DFT results

According to r2SCAN meta-GGA, NiSe in P42/mmc has an a-axis lattice constant of 3.490 Å, a lattice parameter c of 6.078 Å, a D_calc of 6.175 g/cm^3, an average nearest-neighbor distance of 2.314 Å and a mean separation ⟨d⟩ between selenium and its 4 closest neighbors of 2.314 Å. Experimentally, NiSe (phase not stated) has a density of 7.2 g/cm³ (300 K).

At the HSE06 hybrid DFT level, barium trisulfide (BaS₃) in #113 (ε_biax = +1% in the (001) plane) shows an a-axis lattice constant of 6.969 Å, a lattice parameter c of 4.182 Å, a D_calc of 3.819 g/cm^3, an average nearest-neighbor distance of 2.355 Å, a minimum distance from S to its nearest neighbors of 2.059 Å and a longest center-to-vertex distance in the S coordination polyhedron of 2.059 Å. When unstrained BaS3 (P-421m) is measured, a = 6.871, c = 4.168 Å (single crystal, X-ray diffraction) and the density is 3.94 g/cm³ (single crystal, X-ray density, X-ray diffraction).

At the r2SCAN meta-GGA level, Al2NP in Pmn21 (-1.5% biaxial strain in the (001) plane) shows an a-axis lattice constant of 3.373 Å, a unit-cell edge length b of 6.078 Å, a lattice parameter c of 5.578 Å, a D_calc of 2.874 g/cm^3, an average nearest-neighbor distance of 2.001 Å and a minimum distance from Al to its nearest neighbors of 1.891 Å.

At the GGA-PBEsol level, CsCl-type YZn (2 GPa) shows an a-axis lattice constant of 3.486 Å, a D_calc of 6.048 g/cm^3, an average nearest-neighbor distance of 3.019 Å, a minimum distance from Zn to its nearest neighbors of 3.019 Å, a longest center-to-vertex distance in the Zn coordination polyhedron of 3.019 Å and a volume strain εV of -2.847 %. Experimentally, YZn (Pm-3m) at ambient pressure has a = 3.56 Å (diffraction).